Calculated properties

According to HSE06@PBE, Ba$_{4}$MgZnAs$_{4}$ (barium magnesium zinc arsenide) (space group I222) ((001)-plane biaxial strain: -1.5%) (remark: doubtful: the step to a band edge, which was taken from another method's bands, may not hold here) has a computed E$_{g}$^dir of 1.366 eV.
According to HSE06@PBE, H2CdGeO4 (space group Pm) has a computed E$_{g}$^dir of 3.153 eV.
In experiments on GaP0.8As0.2 (alloy, F-43m), the smallest direct gap is 2.44 eV (polycrystal, 1e+17 carriers per cm³, 300 K, electroreflectance). According to SCAN, Ga$_{5}$P$_{4}$As (space group Imm2) (keeping the Al$_{5}$P$_{4}$As lattice) has a computed E$_{g}$^dir of 1.538 eV.
According to HSE06, ScAl3N4 (space group Pm-3m) has a computed E$_{g}$^dir of 3.428 eV.
At the r²SCAN level, ScIn$_{2}$GaO$_{6}$ (scandium indium gallium oxide) (space group R3) ((0001)-plane biaxial strain: -2%) shows a computed E$_{g}$^dir of 3.086 eV.
Experiment gives unstrained InPS4 (I-4) a band gap of 3.44 eV. According to PBE0@PBE, InPS$_{4}$ (space group I$\bar{4}$) ((001)-plane biaxial strain: -1%) has a computed E$_{g}$^dir of 4.260 eV.
According to PBE, Sr$_{2}$CP$_{2}$Cl$_{2}$ (space group C2/m) ((001)-plane biaxial strain: -2%) has a computed E$_{g}$^dir of 1.700 eV.
At the PBEsol+D3(BJ) level, B$_{2}$NP (space group Amm2) (pressure: 2 GPa) shows a computed E$_{g}$^dir of 1.032 eV.
At the PBE0@PBE level, SiGe (space group R-3m) shows a computed E$_{g}$^dir of 2.111 eV.
At the GW (G0W0@PBE) level, cubic strontium fluoride (under biaxial strain of +2.4% in the (110) plane, other dimensions fixed) shows a computed E$_{g}$^dir of 10.09 eV.
According to PBE0@PBE, NaAs (sodium arsenide) (space group P2$_{1}$2$_{1}$2$_{1}$) (remark: doubtful: the cell may not be fully relaxed) has a computed E$_{g}$^dir of 1.796 eV.
As measured, MgO (Fm-3m) has a band gap of 7.8 eV (direct). According to GW (G0W0@PBE), MgO (space group Pm-3n) has a computed E$_{g}$^dir of 5.104 eV.
At the HSE06@PBE level, intermetallic RuTl$_{3}$ (space group P4$_{2}$/mnm) shows a computed E$_{g}$^dir of 0.720 eV.
In experiments on ZrO2 (monoclinic, P21/c), the smallest direct gap is 5.3 eV (electron energy loss spectroscopy). At the r²SCAN level, polar orthorhombic zirconia shows a computed E$_{g}$^dir of 4.469 eV.
According to LDA, a nanosheet of BiSb$_{3}$Se$_{3}$Te$_{3}$ (+1% in-plane uniaxial strain perpendicular to the shortest lattice vector) has a computed E$_{g}$^dir of 1.060 eV.
At the HSE03 level, TaNbV2O10 (space group Pm) (at 5 GPa) shows a computed E$_{g}$^dir of 2.872 eV.
In the lab, unstrained HgGa2Se4 (thiogallate, I-4) shows a smallest direct gap of 1.95 eV (300 K, optical). According to WC, defect chalcopyrite HgGa2Se4 (space group I-4) (-2% biaxial strain in the (110) plane) has a computed E$_{g}$^dir of 0.981 eV.
In experiments on RuS2 (Pa-3), the smallest direct gap is 1.85 eV. According to LDA (VWN), pyrite-type ruthenium disulfide (cubic FeS2 (pyrite) type input geometry) has a computed E$_{g}$^dir of 0.882 eV.
Experiment gives unstrained LaAlO3 (R-3c) a band gap of 5.6 eV (single crystal, optical measurement). According to vdW-DF, lanthanum aluminate (LaAlO$_{3}$) (space group Imma) (uniaxially strained by -1% along [001]) has a computed E$_{g}$^dir of 4.103 eV.
At the HSE06 level, Ge3SiO8 (space group R-3) shows a computed E$_{g}$^dir of 3.563 eV.
At the PBE0@PBE level, In$_{2}$GeSiO$_{7}$ (space group Cm) (uniaxially strained by -1.5% along [100]) shows a computed E$_{g}$^dir of 5.099 eV.
At the PBEsol+SOC level, BaSrF$_{4}$ (barium strontium fluoride) (space group P4/mmm) (under biaxial strain of +2% in the (100) plane, other dimensions fixed) shows a computed E$_{g}$^dir of 6.286 eV.
At the HSE06@PBE level, wurtzite tin carbide (space group P6$_{3}$mc) shows a computed E$_{g}$^dir of 1.732 eV.
When unstrained GaSb (sphalerite, F-43m) is measured, the band gap is 0.68 eV (298 K). At the PW91 level, zinc-blende GaSb (space group F-43m) (-2.4% uniaxial strain along [001]) (remark: doubtful: the gap is so narrow that the bands may be crossed or inverted) shows a computed E$_{g}$^dir of 0.129 eV.